DFT results

GFN1-xTB (tight binding) predicts that B7N2P2As3 (space group Cm) has a volume of 11 Å³ per atom. r2SCAN+rVV10 gives Ba6MgPbO2 (space group Fm-3m) (+2% equibiaxial strain in (001)) a volume of 34 Å³ per atom. SevenNet-0 (machine-learned potential) gives Y3Tl (space group Pm-3m) a volume of 29 Å³ per atom. MACE-MPA-0 (machine-learned potential) predicts that ScTlSe2O8 (space group P-3m1) has a volume of 19 Å³ per atom. GGA-PBEsol gives La3Cu3Bi4 (space group I-43d) (-1% [110] uniaxial strain) a volume of 24 Å³ per atom. LAK gives TiS (space group P-6m2) (pressure: 16 GPa) a volume of 14 Å³ per atom. When TiS (R-3m) at ambient pressure is measured, the volume is 14.86 Å³/atom (diffraction). PET-OMat-S+D3(BJ) (machine-learned potential) predicts that CClN (space group Pmmn) (pressure: 1.5 GPa) has a volume of 18 Å³ per atom. Measurements on CClN (Pmmn) at ambient pressure find a volume of 21.63 Å³/atom (diffraction). r2SCAN meta-GGA predicts that MoAu3 (space group I4/mmm) has a volume of 17 Å³ per atom. HSE06+D3 predicts that SbNO2F6 (space group Cmmm) (pressure: 4 GPa) (remark: doubtful: two programs disagree under rev-vdW-DF2) has a volume of 12 Å³ per atom. GGA-PBEsol gives LaCrCl2F4 (space group I4/mmm) (spin polarisation off) a volume of 22 Å³ per atom. r2SCAN meta-GGA predicts that TaNi7 (space group C2/m) (spins ferromagnetic) has a volume of 11 Å³ per atom. PET-OMat-S (machine-learned potential) gives Sr2RuPd3Ga4 (space group P-4m2) a volume of 20 Å³ per atom. GGA-PBEsol predicts that ordered Sn0.2Si0.8C (space group R3m) has a volume of 11 Å³ per atom. r2SCAN+D3(BJ) gives MgTe (space group P-3m1) a volume of 33 Å³ per atom. In the lab, MgTe (P63mc) shows a volume of 32.42 Å³/atom (diffraction). r2SCAN meta-GGA predicts that Hf3TaAl2C2 (space group P-3m1) (P-3m1 ordering, 0% unlike pairs) has a volume of 16 Å³ per atom. r2SCAN meta-GGA predicts that Ge5SSe2Te2 (space group R-3m) has a volume of 23 Å³ per atom.